First-principles data

compound & space group & functional & result & lab value \\
\hline
GaIr & Pnma, No. 62 & r2SCAN+SOC & volume 15.2 Å³ per atom & GaIr (Pm-3m): volume 13.55 Å³/atom (diffraction) \\
AcHO & R-3m, No. 166 & GAM & shear modulus (Hill average) 38.11 GPa; Young's modulus (Hill average) 96.77 GPa; elastic constant C11 135.7 GPa; elastic constant C12 52.81 GPa; elastic constant C13 37.80 GPa & - \\